First-principles data

r²SCAN run on Zr4GaC3 (P63/mmc), (10-12) surface finished: WF = 3.31 eV
r2SCAN0 run on Al9Si2O19B (Cm, monoclinic) finished: calculated direct band gap = 8.19 eV, ρ_calc = 3.17 g/cm³, energy relative to competing phases = 16 meV per atom
HSE run on Bi3AsTe6 (R3m, rhombohedral) finished: calculated E_g = 0.65 eV
r²SCAN run on Lu2UO6 (P2/c) finished: elastic shear modulus = 76 GPa, modulus of elasticity = 198 GPa
anisotropic Eliashberg theory in r2SCAN run on B20 NiSi finished: anisotropic Eliashberg Tc with the r2SCAN functional (incl. SOC correction, if any) = 0.0 K
Boltzmann equation in r2SCAN run on karrooite (Ti2MgO5) finished: fraction of the phonon thermal conductivity carried by interband tunneling at 300 K (r2SCAN BTE) = 7.19 %, κ_ph anisotropy (most conductive over least conductive direction) at T = 300 K in r2SCAN = 1.18, lattice thermal conductivity along the least conductive direction at 300 K (r2SCAN) = 9.18 W/(m K), mean relative phonon linewidth at 300 K (r2SCAN) = 2.9 %, κ_l,avg (300 K, phonon BTE, r2SCAN) = 9.88 W/(m K)
DD-r2SCANH with spin-orbit coupling run on Cs2LiIrC6N6 (Fm-3m, cubic) finished: calculated E_g = 8.41 eV
HSE run on Tl2B12H12 (Fm-3, cubic) finished: calculated E_g = 5.22 eV
HSE run on AlAgTeS (I2_12_12_1, orthorhombic) finished: formation enthalpy = -0.67 eV per atom
HSE run on wolframite-type NbScO4 (P2/c, monoclinic) finished: calculated direct band gap = 5.22 eV, ρ_calc = 4.83 g/cm³, energy relative to competing phases = -51 meV per atom; vs experiment: band gap 4.8 eV (monoclinic wolframite-type, powder, UV-vis diffuse reflectance)
Boltzmann equation in r2SCAN+U run on SrCuS2O6 (C2/c, monoclinic) (remark: without scattering by spins) finished: κ_lat anisotropy (most conductive over least conductive direction) at T = 300 K calculated with r2SCAN+U = 2.21, lowest directional κ_L at 300 K (r²SCAN+U) = 1.46 W/(m K), average lattice thermal conductivity at 300 K from the Boltzmann transport equation with r2SCAN+U = 2.56 W/(m K)
phonons alone in r2SCAN, at 300 K run on Ti3AlN2 MAX phase finished: electronic mean free path ℓ at T = 300 K calculated with r²SCAN = 3.6 nm